Q: What does DFT (PBEsol) give for In3Ga2As5 [R3m] (-1.5% biaxial strain in the (0001) plane)?
A: The lowest optical phonon at the zone centre (negative if imaginary) is 32.30 cm⁻¹.

Q: What does PET-OMat-S (machine-learned potential) give for monoclinic Sr7CaAs4 [C2/m]?
A: The bulk modulus is 27 GPa.

Task: estimate the DFT (r2SCAN) result for ScAl5N6 [P31m] (on the lattice of GaAl5N6).
Answer: mean distance to the nearest neighbour 1.877 Å and mean distance from the Sc site to its 4 nearest neighbours 2.066 Å

Q: What does hybrid DFT (HSE06) give for rhombohedral HfSeH2 [R3m]?
A: The computed band gap is 1.1 eV.

Q: What does DFT (PBEsol) give for Zn3Ga [R-3m]?
A: The energy of formation is 0.0 eV/atom.

Q: What does DFT (LDA) give for tetragonal WRu2In [P4/mmm]?
A: The density of states within about 0.2 eV of the Fermi level is 0.879 states/eV per atom, the mean Fermi velocity is 4.081 10⁵ m/s, the Drude plasma energy (mean over directions) is 5.625 eV, the Drude plasma energy (in the basal plane) is 5.731 eV, the Drude plasma energy (along c) is 5.404 eV and the resistivity times mean free path, ρλ (mean over directions) is 7.776 10⁻¹⁶ Ω m².

Q: What does r²SCAN+D3(BJ) give for orthorhombic Ba2Bi3 [Immm] (-2% (001) biaxial strain)?
A: The volume is 37 Å³/atom.
Experimentally, unstrained Ba2Bi3 (Immm) has a volume of 38.43 Å³/atom (293 K, diffraction).

Q: What does rVV10 give for cubic ZnAg3 [Pm-3m]?
A: The density of states within about 0.2 eV of the Fermi level is 0.280 states/eV per atom and the mean Fermi velocity is 12.30 10⁵ m/s.

Q: What does PET-OMat-S (machine-learned potential) give for rhombohedral Mg2Ga3 [R-3m]?
A: The volume is 20 Å³/atom.

Task: estimate the TPSS result for tetragonal Pd2InGa [P4/mmm].
Answer: volume 16 Å³/atom

Task: estimate the PET-MAD-S 1.6 (machine-learned potential) result for tetragonal Fr2RbH3 [I4/mmm].
Answer: shear modulus (Hill average) 7.58 GPa, Young's modulus (Hill average) 19.11 GPa, elastic constant C11 22.69 GPa, elastic constant C12 9.15 GPa, elastic constant C13 8.16 GPa and elastic constant C33 23.36 GPa

Q: What does DFT (PBEsol) give for Zr2TiVN4 [I4/mmm] (remark: not the ground state)?
A: The energy of formation is -1.6 eV/atom.

Task: estimate the DFT (PBEsol) result for FeB-type HfSi [Pnma] (+1% biaxial strain in the (100) plane).
Answer: volume 17 Å³/atom
Experiment gives unstrained HfSi (Pnma) a volume of 16.97 Å³/atom (diffraction).

Task: estimate the WC result for Föppl-structure LiO (uniaxial strain ε = -0.5% along [11-20]).
Answer: volume 8 Å³/atom
As measured, unstrained LiO (P63/mmc) has a volume of 8.47 Å³/atom (diffraction).

Task: estimate the DFT (PBEsol) result for MgMnSn [P4/nmm].
Answer: net moment 0.0 μB/atom

Q: What does hybrid DFT (HSE06) give for MgV2O6 [C2/m]?
A: The computed band gap is 4.3 eV.

Q: What does r²SCAN+D4 give for Mg3Zn3SSe2Te3 [Pm] (remark: doubtful: it includes the strain energy of another functional's geometry)?
A: The energy of mixing from Zn6SSe2Te3 and Mg6SSe2Te3 in the Pm structure is 16.95 meV/atom.

Task: estimate the mBJ result for rhombohedral Sn4SSeTe2 [R3m].
Answer: computed smallest direct gap 0.394 eV

Task: estimate the PET-OMAD-S (machine-learned potential) result for ZrS2 [Fd-3m].
Answer: volume 23 Å³/atom

Task: estimate the PET-OMAD-S (machine-learned potential) result for BaPdCuGa [R3m] (-1.5% biaxial strain in the (0001) plane) (remark: without LO-TO splitting).
Answer: top optical phonon 220 cm-1

Task: estimate the DFT (PBEsol) result for tetragonal Zn4As2IBr [I-4] ((100) biaxial strain, ε∥ = +1.6%, ε⊥ = 0) (remark: without LO-TO splitting).
Answer: top optical phonon 286 cm-1

Q: What does DD-r²SCANH give for tetragonal SrMgO2 [P4/nmm] (same cell size and shape as BaMgO2)?
A: The computed band gap is 5.6 eV.

Q: What does HISS give for CuSn2 [Fm-3m]?
A: The lowest optical phonon at the zone centre (negative if imaginary) is 107.6 cm⁻¹.

Task: estimate the WC result for monoclinic Ba2PbSiSe6 [C2].
Answer: energy of formation -1.0 eV/atom